First-principles data

When AgTlI$_{2}$ in #140 is calculated with HSE06@PBE, the calculated direct band gap is 1.826 eV.
We ran r²SCAN on In2GaP3 in I-4m2 (-2% biaxial strain in the (001) plane) (remark: without LO-TO splitting) and found that its highest Γ-point phonon frequency is 361 1/cm.
In experiments on CaSnO3 (orthorhombic, Pnma), the longitudinal speed of sound is 6.97 km/s (polycrystal) and the transverse speed of sound is 4.02 km/s (polycrystal). When cubic calcium stannate is calculated with optB88-vdW, the VRH Poisson's ratio is 0.246, the isotropic aggregate V$_{P}$ is 7.054 km/s, the shear sound speed (polycrystalline) is 4.094 km/s and the θ$_{D}$ from the mean sound velocity is 568.3 K.
When Hf$_{4}$ZrSe$_{10}$ in #164 (biaxial ε$_{∥}$ = +2.4%, (0001) plane) is calculated with optB88-vdW, the harmonic average of the effective mass of holes over crystal directions is 0.421 m₀.
In the lab, unstrained BN (hexagonal, AA' stacking, P63/mmc) shows a highest zone-centre phonon of 1367 cm⁻¹ (infrared spectroscopy). When wurtzite boron nitride (biaxial ε$_{∥}$ = +1.5%, (0001) plane) is calculated with GGA-PBE (remark: without LO-TO splitting), the highest Γ-point phonon frequency is 1093 1/cm.
When LaTiO2Te in P4/mmm is calculated with GGA-PBEsol, the N(E) within ~0.2 eV of E$_{F}$ is 0.398 states/eV per atom.
We ran DFT-LDA on KRbPb$_{2}$O$_{3}$ in #166 and found that its electron effective mass is 0.29 m₀.
When La2Co3 (Cmce) is measured, the ordered moment is 0.35 μB (powder, for Co, neutron diffraction). When La$_{2}$Co$_{3}$ in #64 is calculated with GGA-PBE, the N(E) within ~0.2 eV of E$_{F}$ is 0.948 states/eV per atom, the degree of spin polarisation around E$_{F}$ is -25.23 % and the largest local spin magnetic moment μ$_{spin}$ is 0.899 Bohr magnetons.